compound  space group  case  functional  atomic volume [Å³/atom]  observed
As2S3  Pnma  -  r2SCAN+D3(BJ)  21.9  As2S3 (P21/c): volume = 23.38 Å³/atom (diffraction)
BFCl2  Cmcm  at 1.5 GPa  r2SCAN+D3(BJ)  19.2  -